DFT results

According to SevenNet-0 (machine-learned potential), ZrW2HfC4 (C2/m) has a volume of 11.5 Å³/atom.

At the DFT (PBEsol) level, SrGe$_2$Te$_3$ (Immm) shows a volume of 29.6 Å³/atom.

At the MACE-MPA-0+D3(BJ) (machine-learned potential) level, Sb$_4$Ta$_2$O$_{11}$ (P-1) (ε$_{biax}$ = +3% in the (001) plane) shows a volume of 15.3 Å³/atom.

At the PET-OMAD-S+D3(BJ) (machine-learned potential) level, SbN$_9$ (R-3) (at a pressure of 0.5 GPa) shows a volume of 13.1 Å³/atom.

At the rigid-ion Morse (force field) level, SnMg$_6$O$_8$ (Fm-3m) (ε$_{biax}$ = -1.5% in the (001) plane) shows a volume of 10.5 Å³/atom.

According to DFT (PBEsol), MgFeCl6 (R-3) (spins ferromagnetic) has a volume of 20.1 Å³/atom.

According to DFT-LDA, Al$_2$InSb$_3$ (Imm2) has a volume of 30.0 Å³/atom.

At the HSE06 hybrid DFT level, CaMoO$_4$ (calcium molybdate) (P4/nbm) shows a volume of 13.0 Å³/atom. As measured, CaMoO4 (I41/a) has a volume of 12.98 Å³/atom (diffraction).

At the DFT (PBEsol) level, Ti2Mo (C2/m) shows a volume of 15.8 Å³/atom.

According to rev-vdW-DF2, Pb$_3$Cl$_2$Br$_4$ (P-3m1) (remark: doubtful: it relaxed to a cell whose proportions differ from the given one's by over 8%) has a volume of 33.7 Å³/atom.

According to r2SCAN meta-GGA, CdPb$_3$S$_4$ (P4/mmm) (P4mm-ordered) has a volume of 25.2 Å³/atom.

At the HSE06 hybrid DFT level, Zn$_2$Cd$_3$STe$_4$ (R3m) shows a volume of 30.9 Å³/atom.

According to PET-MAD-S 1.6 (machine-learned potential), SnSiGeO6 (P1) (+1.6% biaxial strain in the (010) plane) has a volume of 14.8 Å³/atom.

At the DFT (PBEsol) level, Lu$_3$O (P6$_3$/mcm) (ε$_{biax}$ = -1.6% in the (10-10) plane) shows a volume of 20.3 Å³/atom.

According to r2SCAN meta-GGA, AgH (silver hydride) (P6$_3$mc) has a volume of 11.3 Å³/atom.

According to MACE-MPA-0 (machine-learned potential), Ti$_2$WTa$_3$C$_6$ (P-3m1) has a volume of 10.7 Å³/atom.

At the r2SCAN meta-GGA level, SnIn$_2$MgN$_4$ (Pmm2) shows a volume of 14.1 Å³/atom.

At the SevenNet-l3i5+D3(BJ) (machine-learned potential) level, HgCaAs (C2/m) shows a volume of 25.0 Å³/atom.

At the HSE06 hybrid DFT level, Al$_2$CuRh$_3$ (P3m1) shows a volume of 13.5 Å³/atom.

At the HISS level, Pt$_5$ScAs (P4/mmm) shows a volume of 15.9 Å³/atom.

According to DFT (PBEsol), Cd$_7$S$_5$SeTe (R3m) has a volume of 26.6 Å³/atom.

At the TM level, FeIrPtGa (F-43m) shows a volume of 13.8 Å³/atom.

At the r²SCAN+D3(BJ) level, Sb$_2$Se$_2$Te (R-3m) (+1% [11-20] uniaxial strain) shows a volume of 28.9 Å³/atom. Measurements on unstrained Sb2Se2Te (R3m) find a volume of 28.79 Å³/atom (diffraction).

According to r2SCAN meta-GGA, Zr$_2$PbBa$_2$O$_7$ (I4/mmm) (at a pressure of 10 GPa) has a volume of 14.9 Å³/atom.